First-principles data

trigonal AlGaNP (P3m1) | r2SCAN | atomic volume 15 Å³ per atom
monoclinic BaP3 (C2/m) | PBEsol | atomic volume 24 Å³ per atom
CaZnF4 (I41/a) | PBEsol+D3(BJ) | atomic volume 12 Å³ per atom [experimental value: volume 13.00 Å³/atom (diffraction)]
tetragonal AlAs2Ga2P (I-4m2), under 1 GPa pressure | PET-OMat-S (machine-learned potential) | atomic volume 22 Å³ per atom
triclinic NbNiRuW (P-1) | r2SCAN+rVV10 | atomic volume 14 Å³ per atom
WCoCuAl (P4mm) | EAM (force field) (remark: doubtful: it relaxed to a cell whose proportions differ from the given one's by over 8%) | atomic volume 14 Å³ per atom
rhombohedral AgLiNbO6Ta (R3) | MACE-MPA-0+D3(BJ) (machine-learned potential) | atomic volume 12 Å³ per atom
orthorhombic Al4GaP3Se3 (Pmm2) | r2SCAN | atomic volume 22 Å³ per atom
orthorhombic Ge3O8Si (Cmmm) | PET-OMAD-S (machine-learned potential) | atomic volume 9 Å³ per atom
orthorhombic GeNi2Si (Pmc21) | HSE12+SOC | atomic volume 12 Å³ per atom
rhombohedral Al2N7Sc5 (R-3m), (0001) in-plane biaxial strain of +1.5% | PET-OMAD-S (machine-learned potential) | atomic volume 11 Å³ per atom
tetragonal Cu4In2La (I4/mmm) | r2SCAN | atomic volume 18 Å³ per atom
trigonal C2NaPtRb (P3m1) | PBEsol | atomic volume 23 Å³ per atom
trigonal As2CaLaPd2 (P-3m1) | PBEsol | atomic volume 21 Å³ per atom
Al2AsSb (I-42d) | PET-MAD-S 1.6 (machine-learned potential) | atomic volume 26 Å³ per atom
beta-elemental tin, (110) in-plane biaxial strain of +2% | HSE06 | atomic volume 28 Å³ per atom [experimental value: unstrained Sn (I41/amd): volume 27.05 Å³/atom (diffraction)]
triclinic As2Ba3N8O6P4 (P-1), +1.2% [001] uniaxial strain | MACE-MPA-0 (machine-learned potential) | atomic volume 14 Å³ per atom
orthorhombic BiCsNa2 (Pmmn), under 3 GPa pressure | PBEsol | atomic volume 29 Å³ per atom
trigonal CSe2TaV (P3m1) | r2SCAN+D3(BJ) | atomic volume 16 Å³ per atom
Ag8In3Sn (Imm2) | SevenNet-0 (machine-learned potential) | atomic volume 20 Å³ per atom
C49 zirconium disilicide | HSE12s+SOC | atomic volume 17 Å³ per atom [experimental value: volume 16.71 Å³/atom (diffraction)]
beta-dialuminium titanium pentaoxide, -1% [001] uniaxial strain | PBEsol | atomic volume 10 Å³ per atom
triclinic TiW4 (P-1) | EAM (force field) | atomic volume 16 Å³ per atom
cubic K2O6OsSr (Fm-3m) | MACE-MPA-0 (machine-learned potential) | atomic volume 16 Å³ per atom
Ca4As2BrI (R-3m) | r2SCAN | atomic volume 30 Å³ per atom
tetragonal Ir2Nb (I4/mmm) | BLYP | atomic volume 17 Å³ per atom
wurtzite-derived MoN4Zn3, (001) in-plane biaxial strain of -1% | PBEsol | atomic volume 12 Å³ per atom [experimental value: unstrained MoN4Zn3 (Pmn21): volume 12.33 Å³/atom (295 K, diffraction)]
monoclinic Cd2MgO3SZn (Pm), -0.8% [010] uniaxial strain | SevenNet-0 (machine-learned potential) | atomic volume 16 Å³ per atom
cubic CuMgNiZn (F-43m), under 7.5 GPa pressure | PBEsol | atomic volume 12 Å³ per atom
half-Heusler RhSbZr | optPBE-vdW | atomic volume 21 Å³ per atom
MgCu2GeTe4 (I-42m), +3% biaxial strain in the (001) plane | MACE-MPA-0 (machine-learned potential) | atomic volume 30 Å³ per atom
tetragonal As4Be2SiSn (I-4), (110) in-plane biaxial strain of -1.6% | r2SCAN+rVV10 | atomic volume 20 Å³ per atom